Simulation summary

According to MS-PBEl, PtNi5Fe (space group Imm2) has a net magnetic moment μ of 0.96 μB per atom.
According to r2SCAN+D3(BJ), Pt2V2Se5Te3 (space group P3m1) (non-spin-polarized) has a theoretical energy gap of 0.00 eV.
According to DFT-r2SCAN, Ni2Ag3 (space group I4/mmm) has a D_calc of 10.06 g/cm³, an average distance from each atom to its closest neighbor of 2.586 Å, a unit-cell parameter a of 2.824 Å, a c-axis lattice parameter of 18.26 Å and an Ag-site bond length averaged over the 12 nearest neighbours of 2.838 Å.
At the PBEsol+SOC level, Hf2GaN (space group P63/mmc) shows a theoretical energy gap of 0.00 eV.
At the HSE03 level, CuMoO4 (space group Cmcm) (+2.4% uniaxial strain along [100], other dimensions held) shows a net magnetic moment μ of 0.17 μB per atom.
At the HSE06+D3 level, carbon oxysulfide (COS) (space group R3m) shows a theoretical direct gap Eg,dir of 6.372 eV.
According to PET-OMat-S (machine-learned potential), HfTiMo2Si4 (space group Pmm2) has a ΔEf of -0.35 eV per atom.
At the PET-MAD-S 1.6 (machine-learned potential) level, AlAuNb (space group P6_3/mmc) shows an elastic tensor component C44 of 66.35 GPa, a Voigt-Reuss-Hill Poisson ratio ν_VRH of 0.319, a longitudinal acoustic velocity (polycrystalline average) of 4.795 km/s, a polycrystalline shear wave velocity of 2.470 km/s and a Debye temperature derived from elastic moduli of 322.2 K.
According to DFT-PBEsol, WTaAs2 (space group Imm2) (remark: without LO-TO splitting) has a maximum zone-center phonon frequency (no LO-TO splitting) of 277 cm-1.
At the r2SCAN+D3(BJ) level, AlGaS2Se (space group Cmc21) (remark: doubtful) shows an electron effective mass m* of 0.42 m0.
At the N12 level, Ag2CaSrAsP (space group P-3m1) ((0001) plane strained biaxially by +1.5%) shows an energy relative to the unstrained structure of 5.087 meV atom⁻¹ and an average of the two in-plane principal stresses (tension taken as positive) of 2.458 GPa.
At the DFT-r2SCAN level, Cd5Se4Te (space group Immm) shows a theoretical energy gap of 0.00 eV. Experimentally, CdSe0.8Te0.2 (alloy, P63mc) has a band gap of 1.56 eV (film, optical absorption).
At the EAM (force field) level, Au15Pt (space group P-6m2) shows an atomic volume of 16.9 Å^3/atom.
At the DFT-HSE06 level, Y2Zn2Cd (space group P4/mbm) (on the lattice of Y2Zn2In) shows a theoretical energy gap of 0.00 eV.
At the DFT-HSE06 level, InCa (space group Pm-3m) (at the lattice parameters of CaLi) shows an elastic tensor component C44 of 24.24 GPa, a longitudinal acoustic velocity (polycrystalline average) of 3.282 km/s, a polycrystalline shear wave velocity of 2.078 km/s and a Debye temperature derived from elastic moduli of 213.4 K.
At the BLYP level, HfS2 (space group Pca21) shows an electron effective mass m* of 0.82 m0.
At the HISS+SOC level, BiHgP (space group R3m) (remark: doubtful: it relaxed to a cell whose proportions differ from the given one's by over 8%) shows a theoretical energy gap of 0.00 eV.
At the SCAN+rVV10 level, Ga3PdPt2YCa2 (space group Amm2) (at 3 gigapascals) shows an atomic volume of 18.7 Å^3/atom.
At the DFT-HSE06 level, CuZnBa4F12 (space group C2/m) shows a largest on-site spin moment of 0.829 μB.
According to r2SCAN+D3(BJ), C18H10F2N2O4 (space group P-1) (at 1 GPa) (remark: doubtful: two programs disagree under rVV10) has a min. F–1NN distance of 1.341 Å and a maximum first-shell bond length around fluorine of 1.341 Å.
According to DFT-HSE06, CuTa2Sb3 (space group P-4m2) has a density of states within about 0.2 eV of the Fermi energy of 0.459 states/eV per atom, a polycrystalline shear modulus in the Voigt-Reuss-Hill approximation of 82.66 GPa, a Hill-averaged Young's modulus of 207.1 GPa, an elastic tensor component C11 of 201.1 GPa, an elastic tensor component C12 of 108.0 GPa and an elastic tensor component C13 of 93.68 GPa.
At the DFT-PBEsol level, WMnSrO6 (space group P312) shows a bulk modulus B of 107 GPa.
According to DFT-HSE06, IrMnP (space group P-62m) has a ΔEf of -0.65 eV per atom.
According to DFT-r2SCAN, Lu2O2Cl5 (space group Cmmm) has a density of states within about 0.2 eV of the Fermi energy of 1.592 states/eV per atom.